First-principles data

Crystal	Symmetry	System	Method	Computed VBM–CBM gap [eV]	measured
Al3 Ga5 S2 Se2 Te4	-	ultrathin sheet	HSE06+D3(BJ)	2.50	-
Ga3 Se1 Te2	-	ultrathin sheet	HSE06@PBE	2.16	-
PbSnSeTe	R3m	(11-20) surface, 8.9 Å film	PBE0@PBE	1.90	-
rhombohedral Ca1 S1 Sr1 Te1	R3m, #160	-	PBE0@PBE	3.11	-
rhombohedral Mg1 Se2 Sn1	R-3m, #166	-	PBE0	1.55	-
3R-WS2	R3m	-	HSE06@PBE	1.50	optical gap = 2.07 eV (3R)
orthorhombic Ge2 O8 Si1 Sn1	Imm2, #44	-	HSE06@PBE	3.63	-
monoclinic As1 Ga1 In2 P2 (010) surface	Cc, #9	d_slab = 18.5 Å	HSEsol	1.62	-
cubic Al1 As4 Ga3	Pm-3m, #221	-	r2SCAN	0.00	Ga0.75Al0.25As (alloy, F-43m): band gap = 1.81 eV (film, 300 K, direct, reflectivity)
CdI2-type HfSe2	-	ultrathin sheet, 3 monolayers	PBE0@PBE	1.80	bulk HfSe2 (P-3m1): band gap = 1.1 eV
rhombohedral Ge1 Sb2 Se2 Te2	R3m, #160	ultrathin sheet, 1-layer	PBE	0.67	-
monoclinic Co1 Ru1 Si2 (100) surface	P2_1, #4	d_slab = 4.6 Å	optB88-vdW	0.00	-